| formula | space group | system | functional | remark | result | measured |
|---|---|---|---|---|---|---|
| Al4Sr6As5P3 | P1, No. 1 | - | DFT-r2SCAN | - | hole effective mass m_h* harmonically averaged over directions 0.361 m0; highest Γ-point phonon frequency of the simulation cell 393.2 cm-1; mixing enthalpy with respect to C2/c Sr3Al2P4 and C2/c Sr3Al2As4 -1.299 meV/atom | - |
| NiRhF6 | R-3 | +1.2% biaxial strain in the (0001) plane | DFT (LDA) | - | net spin moment 0.33 μ_B/atom | - |
| Hf4Al3 | P6/mmm | - | DFT-r2SCAN | - | calculated band gap E_g 0.00 eV | - |
| YAlCO | R-3m | - | DFT-r2SCAN | - | electron band mass 0.39 m0 | - |
| CuCeGe | P6_3/mmc, No. 194 | - | GAM | doubtful: it relaxed to a cell whose proportions differ from the given one's by over 8% | net spin moment 0.34 μ_B/atom | saturation moment per atom = 0.4 μB (powder, 4.2 K, magnetization to 35 T extrapolated to zero field) |
| RhRuTi2 | Fm-3m, No. 225 | - | DFT-r2SCAN | - | volume 14.6 A^3/atom | - |
| Sr2SiO4 | P2_1/m, No. 11 | - | revPBE0 | - | lowest q = 0 optical phonon frequency ν_opt (minus sign if imaginary) -39.87 cm-1 | - |
| rock-salt PbSe | Fm-3m | - | DFT-HSE06 | - | volume 29.4 A^3/atom | volume = 28.71 Å³/atom (diffraction) |